When AlAuTa (space group I4mm) is calculated with rSCAN, the formation enthalpy is -0.25 eV atom⁻¹. When GaInAg2S4 (space group I-4) is calculated with SCAN (remark: doubtful: it includes the strain energy of another functional's geometry), the formation enthalpy is -0.60 eV atom⁻¹. We ran r²SCAN+D3(BJ)-ATM on InSbS3 (space group Cmc21) (+1.2% uniaxial strain along [010]) and found that its strain energy is 0.327 meV atom⁻¹ and its tension-positive uniaxial stress is 0.356 GPa. When NiY2GeO6 (space group R-3) is calculated with PET-OMat-S (machine-learned potential), the volume per atom is 11.3 Å3/atom. When Bi4Ba3O9 (space group R32) is calculated with PBEsol (remark: doubtful), the m_e* is 0.38 m₀. When Zr4N3 (space group Cmmm) is calculated with vdW-DF2, the formation enthalpy is -1.69 eV atom⁻¹. We ran r2SCAN on SnCuBa (space group P63/mmc) and found that its lowest q = 0 optical phonon frequency ν_opt (minus sign if imaginary) is 52.93 cm-1. When Tl2MgSe4 (space group R-3m) is calculated with rVV10, the formation enthalpy is -0.44 eV atom⁻¹. We ran HSE06 on Al2Pt5La (space group I4/mmm) and found that its volume per atom is 16.5 Å3/atom. When PbGe2Si2 (space group R3m) is calculated with PBEsol, the lowest q = 0 optical phonon frequency ν_opt (minus sign if imaginary) is 30.15 cm-1. When In2ZnY (space group C2/m) is calculated with LDA, the density of states within about 0.4 eV of the Fermi energy is 0.373 states/eV per atom. When CsI2Cl (space group R-3m) is calculated with r²SCAN0, the calculated energy band gap is 3.14 eV. We ran PBEsol on Ca3BSbO3 (space group P63/mmc) and found that its lowest q = 0 optical phonon frequency ν_opt (minus sign if imaginary) is 61.02 cm-1, its direction-averaged optical dielectric constant is 5.579, its lattice thermal conductivity at room temperature, averaged over x, y and z is 2.287 W m-1 K-1, its κ_lat ⊥ c at room temperature is 2.010 W m-1 K-1, its average κ_L at room temperature (isotopically pure) is 2.320 W m-1 K-1 and its directionally averaged long-wavelength refractive index is 2.362. We ran MVS on LuBiO4 (space group C2/c) and found that its harmonic mean of the directional hole effective masses is 3.014 m₀. We ran r2SCAN on TiIrBi (space group F-43m) and found that its lowest q = 0 optical phonon frequency ν_opt (minus sign if imaginary) is 164.0 cm-1, its lattice thermal conductivity at room temperature, averaged over x, y and z is 12.05 W m-1 K-1 and its average κ_L at room temperature (isotopically pure) is 12.17 W m-1 K-1. When Ga2O3 (space group Pbcn) (-1% biaxial strain in the (100) plane) is calculated with r2SCAN, the volume per atom is 9.3 Å3/atom. In the lab, unstrained Ga2O3 (C2/m) shows a volume of 10.44 Å³/atom (273 K, diffraction). When Ti5Rh4Ru (space group P4/mmm) is calculated with LDA (VWN), the density of states within about 0.2 eV of the Fermi energy is 1.217 states/eV per atom. When Sc3MgC (space group Pm-3m) is calculated with r2SCAN (remark: without LO-TO splitting), the highest phonon wavenumber at q = 0 (without LO–TO splitting) is 368 cm-1. When AlGa7N5As3 (space group P3m1) (-3% (0001) biaxial strain) is calculated with PBEsol, the lowest q = 0 optical phonon frequency ν_opt (minus sign if imaginary) is 25.07 cm-1. We ran HSE06 on RhNaRb2H6 (space group P-3m1) and found that its elastic constant C44 is 4.11 GPa, its highest zone-center phonon frequency of the computed cell is 1845 cm-1, its Voigt-Reuss-Hill Poisson ratio ν_VRH is 0.233, its polycrystalline longitudinal elastic wave velocity v_l is 2.974 km/s, its transverse acoustic velocity v_T in polycrystalline form is 1.755 km/s and its θ_D from elastic constants is 220.4 K. We ran rVV10 on CaSr7P4 (space group R3m) and found that its formation enthalpy is -0.87 eV atom⁻¹. When B4P3Sb (space group Amm2) (uniaxially strained by -0.75% along [001]) is calculated with HSEsol, the calculated energy band gap is 1.02 eV. When W3SiGe5 (space group C2) (strained +3.6% in shear between [001] and [010]) is calculated with r2SCAN, the strain energy is 6.525 meV atom⁻¹ and the τ_shear is 3.937 GPa. We ran PBEsol on Sn2CaSe3 (space group P-3m1) and found that its harmonic mean of the directional hole effective masses is 0.142 m₀.